Measurements on ZnAl2Se4 (I-4) find a band gap of 3.52 eV (at 13 K, by optical spectroscopy, on a single crystal). hybrid DFT (HSE06) predicts that defect chalcopyrite ZnAl2Se4 has a calculated band gap of 3.30 eV.
HSEsol gives Li5Te2Br (Imm2) a calculated band gap of 2.87 eV.
hybrid DFT (HSE06) predicts that K3TmV2O8 (P-3m1) (remark: 4f levels left out) has a calculated band gap of 4.98 eV.
hybrid DFT (HSE06) gives NaBiF6 (R-3) a calculated band gap of 5.31 eV.